Calculated properties

Calculations on pseudobrookite-type magnesium dititanate with HSE06 yield a mean atomic volume of 11 Å³/atom. Experimentally, it has a volume of 11.37 Å³/atom (diffraction).

With PBEsol, we obtain for SiS2 (space group P3221) a total (electronic + ionic) dielectric constant of 9.

With optB88-vdW, we obtain for Rb4SnGe3Sb2Bi2 (space group Cm, no. 8) a calculated energy band gap of 0.2 eV.

Calculations on Ba4Hg2BiAsSb2 (space group Pm) with PBEsol yield a wavenumber of the lowest-lying optical phonon at the Brillouin zone centre (negative if imaginary) of 34.78 cm⁻¹.

With PBEsol, we obtain for SnSc2PbO6 (space group R3, no. 146) a mh* (harmonic average over directions) of 2.599 m_e, a Hill shear modulus of 59.27 GPa, a VRH-averaged elastic modulus E of 156.7 GPa, an elastic constant C11 of 254.9 GPa and an elastic constant C12 of 128.8 GPa.

Calculations on Hg4CdSeTe4 (space group R3m, no. 160) (+4.5% biaxial (11-20) strain at constant perpendicular cell length) with HSE12s yield a strain energy of 37.23 meV/atom and a ⟨σ∥⟩ (tension positive) of 3.315 GPa.

With PET-OMat-S (machine-learned potential), we obtain for CdGeAsSb (space group Cc, no. 9) (-1% (100) biaxial strain) a wavenumber of the lowest-lying optical phonon at the Brillouin zone centre (negative if imaginary) of 34.69 cm⁻¹.

With LDA, we obtain for Rb2SeBr4I2 (space group C2/m, no. 12) (remark: doubtful) an effective mass of electrons of 0.33 m_e.

Calculations on ScHgZnAl (space group F-43m) with RPA@r2SCAN yield an E_f of -0.2 eV/atom.

Calculations on Al5Mo (space group Amm2, no. 38) with LDA yield a calculated energy band gap of 0.0 eV.

With SCAN, we obtain for KRbSeS (space group P3m1, no. 156) a mh* (harmonic average over directions) of 2.005 m_e.

With r2SCAN, we obtain for CuSc2O (space group R3m) (+1.5% biaxial strain in the (0001) plane) a wavenumber of the lowest-lying optical phonon at the Brillouin zone centre (negative if imaginary) of 146.1 cm⁻¹.

Calculations on TiSi3C4 (space group P-4m2, no. 115) (under 8 GPa) with WC yield a calculated minimum direct band gap of 1.236 eV.

With OFR2, we obtain for RhZr4Ge (space group I422, no. 97) a D(E) averaged from about 0.2 eV below to about 0.2 eV above EF of 0.989 states/eV per atom.

Calculations on Ir3V2Si (space group P4/mmm, no. 123) with HSE06 yield a calculated energy band gap of 0.0 eV.

With r2SCAN+SOC, we obtain for ZrCu3S4 (space group I-42m) (remark: doubtful: it includes the strain energy of another functional's geometry) an E_f of -0.8 eV/atom.